DFT results

Compound	Space group	System	Functional	Remark	Result	experiment
LaY2Sc3O9	P1	calcium substitutional on yttrium (CaY) (site 1 of 2), site fraction 1/4	MS2	-	computed largest energy gap near the Fermi level 3.257 eV; computed HOMO-LUMO gap 0.428 eV	-
Ge4SSe3	Pc	neutral germanium vacancy (VGe) (site 4 of 4), 32-atom host supercell	DD-RSH-CAM	-	computed largest energy gap near the Fermi level 0.801 eV; computed HOMO-LUMO gap 0.581 eV	GeS0.25Se0.75 (alloy, Pnma): band gap 1.27 eV (nanostructure, diffuse reflectance)
geikielite (MgTiO3)	R-3	iron substitutional on magnesium (FeMg), site fraction 1/8	sX-LDA	-	computed largest energy gap near the Fermi level 3.122 eV; computed HOMO-LUMO gap 1.742 eV; M_tot per cell 4 μB; maximum atom-resolved spin moment 3.805 μB	undoped MgTiO3 (R-3): band gap 3.7 eV (298 K)
CsBeBr3	Cmc21	sulfur substitutional on bromine (SBr) (next to 2 Be), site fraction 1/18	HSE	-	computed largest energy gap near the Fermi level 3.553 eV; computed HOMO-LUMO gap 2.258 eV; M_tot per cell 1 μB; maximum atom-resolved spin moment 0.498 μB	-
Ca2GeS4	P21	nitrogen substitutional on sulfur (NS) (site 3 of 4), site fraction 1/16	evGW@r2SCAN	-	computed largest energy gap near the Fermi level 3.173 eV; computed HOMO-LUMO gap 3.173 eV	-
Cs2BrClF2	I4mm	neutral Cs vacancy (site 2 of 2), 30-atom cell	r²SCAN	-	computed largest energy gap near the Fermi level 3.281 eV; computed HOMO-LUMO gap 0.000 eV	-
3R beta-CuCNS	R3m	Ti substituting for Cu, 1 in 16	HSE	doubtful	computed largest energy gap near the Fermi level 1.471 eV	undoped CuCNS (beta, hexagonal (rhombohedral), R3m): band gap 3.6 eV (powder, UV-visible absorption)
trirutile NiTa2O6	-	-	HSE	-	computed largest energy gap near the Fermi level 4.299 eV; computed HOMO-LUMO gap 4.299 eV; maximum atom-resolved spin moment 1.759 μB	ordered moment 1.6 μB (for Ni, 1.5 K, neutron powder diffraction)